GW (G0W0@r2SCAN) predicts that geikielite (MgTiO3) (space group R-3) has a calculated energy gap of 5.92 eV. In the lab, MgTiO3 (R-3) shows a band gap of 3.7 eV (298 K). HSE06+D3 predicts that IrPTe (space group Pbca) has a calculated energy gap of 1.68 eV. HSEsol gives Tl2CdSnTe4 (space group I-42m) a calculated energy gap of 0.68 eV. HSE06 gives Al₂C₃N₆ (space group R-3c) a calculated energy gap of 4.21 eV. HSE06 predicts that GaAl7P8 (space group F-43m) has a calculated energy gap of 2.28 eV. DD-r2SCANH with spin-orbit coupling predicts that Mg2CdZnS4 (space group Pmn21) has a calculated energy gap of 4.40 eV. r²SCAN predicts that Cu₂BaGeS₄ (space group P3₁21) has a calculated energy gap of 1.43 eV. Measurements on Cu2BaGeS4 (P3121) find a band gap of 2.47 eV (powder). HSE06 predicts that scandium tin telluride (Sc₂SnTe₄) (space group C2/m) has a calculated energy gap of 0.38 eV. an optimally tuned hybrid with spin-orbit coupling gives HgCu₂SiS₄ (space group Pmn2₁) a calculated energy gap of 1.86 eV. HSE06 predicts that ordered In₀.₅Ga₁.₅O₃ (space group P-1) has a calculated energy gap of 3.83 eV. As measured, In0.5Ga1.5O3 (alloy) has a band gap of 4.55 eV (PLD film). DD-r2SCANH with spin-orbit coupling predicts that SrSi₂O₅ (space group Cmce) has a calculated energy gap of 8.15 eV. r²SCAN gives Cu8Ge (space group I4/mmm) a calculated energy gap of 0.00 eV. r²SCAN predicts that TlY5Te5 (space group C2/m) has a calculated energy gap of 0.00 eV. an optimally tuned hybrid with spin-orbit coupling gives calcium copper oxide (CaCu₂O₂) (space group Pnma) a calculated energy gap of 3.34 eV. r²SCAN gives Pr4Ni2InB6 (space group R-3m) (remark: 4f levels left out) a calculated energy gap of 0.00 eV. HSE06 gives strontium manganese oxide (SrMn₄O₈) (space group C2/m) a calculated energy gap of 2.59 eV. r²SCAN predicts that LiSc₃Rh₄ intermetallic (space group Im-3m) has a calculated energy gap of 0.00 eV. HSEsol gives magnesium mercury selenide (Mg₂HgSe₃) (space group Cc) a calculated energy gap of 2.13 eV. HSE06 gives CaCd2O3 (space group Cmcm) a calculated energy gap of 1.90 eV. HSE06 gives spinel cadmium indium sulfide a calculated energy gap of 2.24 eV. Experimentally, CdIn2S4 (Fd-3m) has a band gap of 2.21 eV (300 K, indirect, reflectivity). HSEsol predicts that BiAlB₂O₆ (space group R-3) has a calculated energy gap of 5.57 eV. G0W0 with spin-orbit coupling predicts that Hf3MoN6 (space group Cmc21) has a calculated energy gap of 2.47 eV. r²SCAN gives Ruddlesden-Popper Fe₂La₂BaO₇ a calculated energy gap of 1.79 eV. r2SCANh gives rubidium cadmium phosphide (RbCd₄P₃) (space group R-3m) a calculated energy gap of 0.74 eV.